DFT results

- Ag2HfCl6 (P-31m): HSE06+D3 calculated min. direct gap 4.189 eV
- LiAlSe2 (I-42d, #122): HSE06 calculated min. direct gap 3.968 eV; vs lab value: LiAlSe2 (Pna21): band gap = 3.6 eV (powder, optical band gap)
- CuSnBiTe3 (010) (P21/m, #11), 8.5 Å slab: r2SCAN calculated min. direct gap 1.180 eV
- ordered Mg0.2Hg0.4Zn0.4Te (11-20) (R3m, #160), 6.7 Å slab: HSE06 calculated min. direct gap 2.053 eV
- CdSnO3 (P21/m), (010) surface, 11.4 Å film: SCAN calculated min. direct gap 1.184 eV; vs lab value: bulk CdSnO3 (Pnma): band gap = 3.0 eV (powder)
- Cs2CuBrCl6 (100) (I4/mmm, #139), 3.7 Å slab: HSE06 calculated min. direct gap 1.362 eV
- YS2 (P21/c): optB86b-vdW calculated min. direct gap 0.946 eV
- GaAl2PSb2 (100) (Imm2, #44), 4.2 Å slab: HSE06 calculated min. direct gap 2.336 eV
- Li4UO5 (I4/m, #87): r2SCAN+SOC calculated min. direct gap 2.066 eV
- Ga3N2P (100) (Imm2, #44), 6.8 Å slab: BEEF-vdW calculated min. direct gap 1.656 eV
- AgGaOS (001) (P21/c, #14), 5.8 Å slab: PBEsol calculated min. direct gap 2.071 eV
- ordered Rb0.8K0.2I (I4/mmm, #139): r2SCAN+SOC calculated min. direct gap 4.105 eV
- CsGaCl3 (P-1, #2): HSE06 calculated min. direct gap 5.011 eV
- LaOH (11-20) (R-3m, #166), 6.0 Å slab: HISS calculated min. direct gap 3.975 eV
- AgHg2InS4 (Cm, #8): HSE06 calculated min. direct gap 0.684 eV, orientationally averaged effective hole mass (harmonic average) 0.319 m_0
- RbAlSbH (11-20) (R3m, #160), 8.7 Å slab: sX-LDA calculated min. direct gap 1.450 eV
- Cd3Se2Te (Imm2): r2SCAN calculated min. direct gap 0.914 eV
- Pb5HgTe6 (C2/m): HISS (remark: doubtful: the gap is so narrow that the bands may be crossed or inverted) calculated min. direct gap 1.150 eV
- MgSiPAs (010) (Cc, #9), 4.1 Å slab: HSE06 calculated min. direct gap 2.002 eV
- Na2Cu2ZrS4 (010) (C2/m, #12), 5.5 Å slab: HSE12s calculated min. direct gap 1.454 eV
- RbZnP (11-20) (P-6m2, #187), 10.1 Å slab: r2SCAN+D3(BJ) calculated min. direct gap 1.516 eV
- Cd2HgZn2S5 (Cm), (010) surface, 6.0 Å film: PBEsol calculated min. direct gap 1.695 eV
- AgAlO2 (110) (I-42d, #122), 10.5 Å slab: HSE06 calculated min. direct gap 2.597 eV
- ordered Cd0.4Zn0.6S0.4Se0.6 (Imm2, #44): PBEsol calculated min. direct gap 0.919 eV
- Sc2Zr2O7 (010) (C2/m, #12), 13.3 Å slab: rSCAN calculated min. direct gap 4.402 eV
- BaSr2O3 (100) (Immm, #71), 3.7 Å slab: HISS calculated min. direct gap 3.388 eV
- CdSbI (P21/m), sheet, 1 layer: HSE06+D3(BJ) calculated min. direct gap 1.005 eV
- Y2CS (P63/mmc, #194): r2SCAN+rVV10 calculated min. direct gap 0.549 eV
- NaCd4P3 (R-3m, #166): HSE06 calculated min. direct gap 0.654 eV
- Sr2AgO2Br (R-3m), (11-20) surface, 6.0 Å film: WC calculated min. direct gap 2.157 eV
- GeO2 (010) (Pna21, #33), 14.3 Å slab: HSEsol calculated min. direct gap 4.013 eV; vs lab value: bulk GeO2 (rutile, P42/mnm): band gap = 4.68 eV
- ordered Sc0.4In0.2Al0.4N (010) (Imm2, #44), 6.6 Å slab: HSE12 calculated min. direct gap 3.085 eV